DFT results

At the DFT (r2SCAN) level, orthorhombic Ba3Br2O4Te (Amm2) shows a net magnetic moment μ of 0.00 μ_B/atom.
At the HSEsol level, orthorhombic CdCu2Se2SnTe2 (Fmm2) shows an average volume per atom of 26.6 Å^3/atom.
At the r²SCAN+rVV10 level, rhombohedral Cd5SeTe4 (R3m) shows a volumetric mass density of 5.74 g/cm³, a ΔE vs. competing phases of 11 meV per atom and a cohesive energy of the solid of 2.48 eV/atom.
At the Boltzmann equation in r²SCAN+rVV10, with S's mass set to 127.6 level, monoclinic CdCu2SSnTe3 (Cm) (temperature: 300, mass of: S, mass: 127.6) shows an off-diagonal share of the phonon thermal conductivity at 300 K from r2SCAN Boltzmann transport with one atomic species assigned a different mass of 2.16 %, a r2SCAN BTE 4ph share of heat-carrying phonon scattering at T = 300 K with mass substitution on one element of 16.1 %, a mean free path above which phonons carry half of the heat at 300 K (Boltzmann transport equation, r²SCAN, altered mass for one element) of 89.8 nm, a r2SCAN phonon thermal conductivity in the a direction at 300 K from Boltzmann transport theory with one element's mass artificially altered of 4.43 W/m-K, a b-axis lattice thermal conductivity at 300 K (BTE, r2SCAN) with the atomic mass of one element changed of 4.17 W/m-K and a c-axis lattice thermal conductivity at 300 K from the Boltzmann transport equation in r2SCAN with the atomic mass of one element altered of 3.77 W/m-K.
At the r²SCAN+rVV10 level, hexagonal GeTeZr2 (10-10) (P63/mmc) shows a work function φ of 4.00 eV.
At the DFT (r2SCAN) level, cubic Ni3Sb4Zr3 (1 1 0) (I-43d) (non-spin-polarized) (remark: may be polar) shows a surface energy σ of 1.44 J m-2.
According to DFT (r2SCAN), cubic Ca4Ir6O19 (I23) has a shear modulus of elasticity of 35 GPa and an E-modulus of 93 GPa.
At the Ziman's formula (on r²SCAN's electron-phonon coupling, with PBEsol's spin-orbit correction) level, Cs3Au7 (Cmmm) shows a r2SCAN phonon-limited temperature coefficient of resistivity α at 300 K with any correction for spin-orbit coupling of 0.337 % per K.
According to DFT (r2SCAN), half-Heusler MgNiSb (F-43m) has a volumetric mass density of 6.20 g/cm³, a ΔE vs. competing phases of -51 meV per atom, a cohesive energy of the solid of 3.40 eV/atom and an electronic DOS g(EF) of 0.48 per eV per atom.
At the derived from AMSET without the carriers' screening of phonons (r²SCAN's bands fitted to HSE06's, with spin-orbit coupling), and from the phonons' Boltzmann equation (r²SCAN+rVV10) level, trigonal CaP2Zn2 (P-3m1) shows a figure of merit zT at 600 K and optimal electron doping, with κl scaled from its 300 K value of 0.379.
At the r²SCAN+rVV10 level, β-TaON (P21/c) shows an average volume per atom of 10.6 Å^3/atom. Measurements on it find a volume of 10.76 Å³/atom (diffraction).
According to r²SCAN+rVV10, orthorhombic As4Ca3In2 (1 0 0) (Pnnm) has a valence band maximum below the vacuum level of 3.74 eV.
At the AMSET without the carriers' screening of phonons (r²SCAN's bands fitted to HSE06's, with spin-orbit coupling) level, CuCdAlS3 (Cm) shows a ratio of POP to total scattering rate for holes in the pristine crystal at T = 600 K of 93 %, an AMSET p-type PF_best/PF_worst at 600 K and the optimal doping for the best axis of 63.9, a maximum p-type power factor along the best axis at 600 K from AMSET of 20.5 μW/(cm K²), an AMSET electrical conductivity at 600 K for a hole concentration of 10¹⁹ cm⁻³ of 10 S/cm and a μp from AMSET at 600 K and 10¹⁹ holes/cm³ of 6 cm²/(V s).
According to TASK, tetragonal O4ThTi (I41/a) has an excess of the minimum direct energy gap over Eg (DFT, TASK functional) of 0.08 eV.
According to DFT (r2SCAN), orthorhombic IrMnNi2O8 (Cmmm) has a volumetric mass density of 7.20 g/cm³, a ΔE vs. competing phases of 49 meV per atom, a cohesive energy of the solid of 4.69 eV/atom and an electronic DOS g(EF) of 0.31 per eV per atom.
At the DFT (r2SCAN) level, orthorhombic B4Co2Cr (Immm) shows a maximum magnetic moment on an individual atom of 1.00 μ_B, a saturation magnetic polarisation Js of 0.00 T, a magnitude of the spin polarisation of the Fermi-level density of states of 0.00 % and an energetic preference for ferromagnetism over the lowest-lying alternative ordering of -48 meV per magnetic atom.
According to DFT (r2SCAN), the (100) surface of BeZnSn2As4 (I-4) has a surface energy σ of 0.82 J m-2.
At the DFT (r2SCAN) level, orthorhombic Ag3AsSe4 (Pmn21) shows a shear modulus of elasticity of 11 GPa and an E-modulus of 30 GPa.
According to DFT (PBEsol), MnP-type PtGe (Pnma) has an ωln of 10.9 meV and a λep⟨(ħω)²⟩ of 60 meV².
According to r²SCAN with independent particles and HSE06's gap, at long wavelengths, orthorhombic scandium(III) sulfide (Fddd) has a Δn(ω→0) in the IPA of 0.013 and an index of refraction n(λ → ∞) at the independent-particle level of 2.61.
According to DFT (r2SCAN), orthorhombic Hf2O7Zn3 (1 0 0) (Cmc21) has a valence band maximum below the vacuum level of 6.49 eV.
At the Boltzmann equation in the hybrid HSE06 level, double perovskite strontium copper tellurate shows a coherence fraction κC/κL at 300 K (HSE06, BTE) of 18.63 % and an average phonon broadening relative to mode frequency at 300 K from the BTE with the HSE06 hybrid functional of 5.37 %.
According to DFT (r2SCAN), orthorhombic AgC3N4H2 (Pna21) has a formation energy per atom of 0.25 eV/atom.
At the DFT (r2SCAN) level, trigonal FeGe3Mn4 (P-31m) shows a formation energy per atom of -0.18 eV/atom.
According to HSE06 with spin-orbit coupling, rhombohedral CdGa4Sb4Se (R3m) has a minimum direct gap minus fundamental gap from HSE06 with spin-orbit coupling of 0.00 eV and an Eg(HSE06) − Eg(HSE06+SOC) of 0.24 eV.
At the the bands' velocities (r²SCAN, with PBEsol's spin-orbit correction) level, monoclinic BiKTl (C2/m) shows a r²SCAN intraband plasma frequency with spin-orbit coupling correction, if any of 2.00 eV.
At the DFT (r2SCAN) level, orthorhombic InN2Sc (Pmc21) shows a net magnetic moment μ of 0.00 μ_B/atom.
At the DFT (r2SCAN) level, orthorhombic Al7Cu5Sr (Imm2) shows a formation energy per atom of -0.27 eV/atom.
At the DFT (r2SCAN) level, B2 BeRh shows a calculated energy gap of 0.00 eV.
According to r²SCAN+U, monoclinic CuMg5O6 (C2/m) has a bulk modulus B of 167 GPa.
According to DFT (r2SCAN), Hf2TaB6 (P6/mmm) has an average volume per atom of 9.6 Å^3/atom.
According to hybrid DFT (HSE06), cubic F6HfMg (Fm-3m) has a calculated minimum direct band gap of 9.73 eV.